Simulation summary

formula, symmetry, functional, result, expt.
cubic perovskite MnKF₃, -, vdW-DF-cx, lattice constant a 4.191 Å, "a = 4.189 Å (298 K, diffraction)"
Al, Fm-3m, RPBE, lattice constant a 4.065 Å, a = 4.05 Å (pure aluminum)
wurtz-stannite MgCu₂SiS₄, -, r²SCAN+D3, lattice constant a 7.502 Å; lattice constant b 6.364 Å; lattice constant c 6.138 Å, "a = 7.563, b = 6.448, c = 6.179 Å (single crystal, single-crystal X-ray diffraction, on the paper's own axes)"
BaV₂O₆·H₂O, P2₁2₁2₁, BEEF-vdW, lattice constant a 7.500 Å; lattice constant b 9.136 Å; lattice constant c 10.323 Å, -
3R-ZrCl₂, -, vdW-DF-cx, lattice constant a 3.365 Å; lattice constant c 19.518 Å, "a = 3.382, c = 19.378 Å (3-layer polytype, single crystal, single-crystal X-ray diffraction)"
α-TeO₂, P4₁2₁2, B3LYP, lattice constant a 5.009 Å; lattice constant c 7.829 Å, "a = 4.796, c = 7.626 Å (paratellurite, single crystal)"
chalcopyrite CdGeAs₂, I-42d, PBE+D3, lattice constant a 5.976 Å; lattice constant c 11.296 Å, "a = 5.943, c = 11.217 Å (tetragonal)"
karrooite (Ti₂MgO₅), Cmcm, PBEsol, lattice constant a 3.724 Å; lattice constant b 9.713 Å; lattice constant c 9.994 Å, "a = 3.745, b = 9.728, c = 9.99 Å (diffraction, on the paper's own axes)"
BiTeCl, P63mc, r²SCAN+rVV10, lattice constant a 4.257 Å; lattice constant c 12.628 Å, "a = 4.245, c = 12.399 Å (hexagonal layered low-pressure phase, single crystal, single-crystal XRD)"
bcc Na, -, PBE, lattice constant a 4.197 Å, a = 4.28 Å
Heusler AlTaNi₂, -, PBEsol, lattice constant a 5.919 Å, a = 5.96 Å
RbAuCl4, C2/c, HSE06, lattice constant a 12.660 Å; lattice constant b 6.019 Å; lattice constant c 10.286 Å; cell angle β 101.93 degrees, "b = 5.902 Å (crystal structure determination, on the paper's own axes)"
Cs₃As, P6₃cm, r²SCAN, lattice constant a 10.851 Å; lattice constant c 11.253 Å, "a = 10.783, c = 11.147 Å (single crystal, 293 K, single-crystal X-ray diffraction)"
A15-type V₃Ge, -, PBE+D3, lattice constant a 4.697 Å, a = 4.77 Å (A15)
orthorhombic Cu₃YBa₂O₇, -, PBE, lattice constant a 3.827 Å; lattice constant b 3.920 Å; lattice constant c 11.793 Å, "a = 3.813, b = 3.881, c = 11.63 Å (diffraction, on the paper's own axes)"
langasite-type TaGa₃Sr₃Si₂O₁₄, -, PBE+D3, lattice constant a 8.331 Å; lattice constant c 5.096 Å, "a = 8.293, c = 5.077 Å (single crystal, single-crystal X-ray diffraction)"
chalcopyrite ZnSnP2, I-42d, r²SCAN+D4, lattice constant a 5.631 Å; lattice constant c 11.280 Å, "a = 5.65, c = 11.3 Å (chalcopyrite, 298 K)"
Cr₂ZnO₄, Fd-3m, HSE06+D3, lattice constant a 8.268 Å, a = 8.3 Å (spinel)
Ta₂MgBa₃O₉, P-3m1, revPBE+D3, lattice constant a 5.787 Å; lattice constant c 7.111 Å, "a = 5.774, c = 7.095 Å (hexagonal perovskite, ceramic, 298 K)"
orthorhombic ZnSiN₂, -, HSE06+D3, lattice constant a 5.197 Å; lattice constant b 6.215 Å; lattice constant c 4.982 Å, "a = 5.246, b = 6.28, c = 5.022 Å (powder XRD, on the paper's own axes)"
X2-Y2SiO5, C2/c, HSEsol, lattice constant a 14.333 Å; lattice constant b 6.685 Å; lattice constant c 10.336 Å; cell angle β 122.23 degrees, "a = 14.406, b = 6.728, c = 10.421 Å (diffraction, on the paper's own axes)"
monoclinic ThC₂, -, vdW-DF3-opt2, lattice constant a 6.702 Å; lattice constant b 4.239 Å; lattice constant c 6.684 Å; cell angle β 103.89 degrees, "a = 6.691, b = 4.231, c = 6.744 Å (monoclinic C2/c, powder, on the paper's own axes)"
RbBO2, R-3c, vdW-DF-cx, lattice constant a 13.223 Å; lattice constant c 7.604 Å, "a = 13.21, c = 7.78 Å"
EuKGeS₄, P2₁, BEEF-vdW, lattice constant a 6.825 Å; lattice constant b 6.760 Å; lattice constant c 8.817 Å; cell angle β 107.48 degrees, -